Calculated properties

LDA gives Sc2Ni3MnGe4 in P-4m2 (on the lattice of Y2Ni3MnGe4) a density of states N(E) averaged over approximately EF ± 0.2 eV of 0.642 states/eV per atom, a spin polarization near the Fermi level of 3.64 % and a max. atomic spin moment ms of 2.118 μB.
PET-OMat-S (machine-learned potential) gives Ga2Sb2Te5Se in P1 a Voigt–Reuss–Hill shear modulus of 10.21 GPa, an E_VRH of 25.34 GPa, a νH of 0.241, an aggregate compressional wave velocity VP of 2.386 km/s, a S-wave velocity of the polycrystalline material of 1.394 km/s and a Debye temperature from elastic constants of 141.0 K.
MACE-MPA-0 (machine-learned potential) gives Fe4InGaN2 in P-6m2 an elastic stiffness coefficient c44 of 63.14 GPa, a νH of 0.270, an aggregate compressional wave velocity VP of 4.761 km/s, a S-wave velocity of the polycrystalline material of 2.671 km/s and a Debye temperature from elastic constants of 393.8 K.
AM05 predicts that CaRuC in P4/nmm (at 4.5 GPa) has a density of states N(E) averaged over approximately EF ± 0.2 eV of 0.516 states/eV per atom.
r2SCAN predicts that Al3In4As4Sb3 in R3m has a mass per unit volume of 4.960 g/cm³, a mean nearest-neighbor separation of 2.590 angstrom, a cell length a of 4.336 angstrom, a length of lattice vector c of 74.35 angstrom and an average of the 4 shortest interatomic distances from the As site of 2.616 angstrom.
vdW-DF-cx gives PdAu4 in Immm a computed bandgap of 0.0 eV.
PET-MAD-S 1.6 (machine-learned potential) gives GaAlSc3N5 in Imm2 a Voigt–Reuss–Hill shear modulus of 147.2 GPa, an E_VRH of 358.0 GPa, a νH of 0.216, an aggregate compressional wave velocity VP of 9.195 km/s, a S-wave velocity of the polycrystalline material of 5.534 km/s and a Debye temperature from elastic constants of 834.2 K.
SevenNet-0 (machine-learned potential) predicts that LuMg2La in Fm-3m has a mean atomic volume of 28 Å³ per atom.
r2SCAN gives NiMo8 in I4/mmm a density of states N(E) averaged over approximately EF ± 0.2 eV of 0.980 states/eV per atom, a Voigt–Reuss–Hill shear modulus of 86.49 GPa, an E_VRH of 233.6 GPa, an elastic stiffness coefficient c11 of 380.8 GPa, an elastic stiffness coefficient c12 of 195.1 GPa and an elastic stiffness coefficient c13 of 194.8 GPa.
WC gives GaZn3Sr in I4mm a computed bandgap of 0.0 eV.
PET-OMat-S (machine-learned potential) gives Al3Ti3Co2 in P4/mmm a lowest q = 0 optical phonon frequency ν_opt (minus sign if imaginary) of 94.66 cm⁻¹.
rev-vdW-DF2 predicts that CrCu2Se4 in Fmm2 has a mean atomic volume of 22 Å³ per atom.
BEEF-vdW gives Ni5CuAl4 in P4/mmm (remark: doubtful) a density of states N(E) averaged over approximately EF ± 0.2 eV of 0.492 states/eV per atom.
PET-OMat-S (machine-learned potential) gives defect chalcopyrite Ga2HgSe4 (under uniaxial strain of +3% in the [001] direction) a mean atomic volume of 27 Å³ per atom.
PBEsol+DMFT predicts that GaMnZrC in P-6m2 has a computed bandgap of 0.0 eV.
PBEsol gives CoRu3NbTa3 in Amm2 an enthalpy of formation of -0.2 eV per atom.
HSEsol predicts that Pt2Ta2S6TeSe in Cm has a computed bandgap of 0.0 eV.
PBEsol gives In2Al3AsSb4 in R3m an elastic stiffness coefficient c44 of 23.02 GPa, a νH of 0.284, a HV (empirical estimate) of 3.911 GPa, an aggregate compressional wave velocity VP of 4.214 km/s, a S-wave velocity of the polycrystalline material of 2.314 km/s and a Debye temperature from elastic constants of 247.3 K.
PET-OMat-S (machine-learned potential) gives CoSe2 in C2/m a mean atomic volume of 17 Å³ per atom. In the lab, CoSe2 (Pa-3) shows a volume of 16.76 Å³/atom (diffraction).
r2SCAN gives Al4Nb3 in I4/mmm a density of states N(E) averaged over approximately EF ± 0.2 eV of 0.673 states/eV per atom.
SG4 gives Ru6Al5Sn in Cmmm a density of states N(E) averaged over approximately EF ± 0.4 eV of 0.704 states/eV per atom.
PBEsol predicts that HfCs2F4Cl2 in C2/m (remark: doubtful) has a conduction-band effective mass of 3.61 mₑ.
r2SCAN predicts that CuGeSbSe in R3m has a mass per unit volume of 5.718 g/cm³, a mean nearest-neighbor separation of 2.444 angstrom, a cell length a of 4.106 angstrom, a length of lattice vector c of 20.11 angstrom and an average of the 4 shortest interatomic distances from the Sb site of 2.637 angstrom.
PBEsol predicts that TiZnN2 in I-42d has a directionally averaged hole effective mass (harmonic mean) of 0.926 mₑ, a Voigt–Reuss–Hill shear modulus of 57.83 GPa, an E_VRH of 156.0 GPa, an elastic stiffness coefficient c11 of 219.3 GPa and an elastic stiffness coefficient c12 of 140.9 GPa.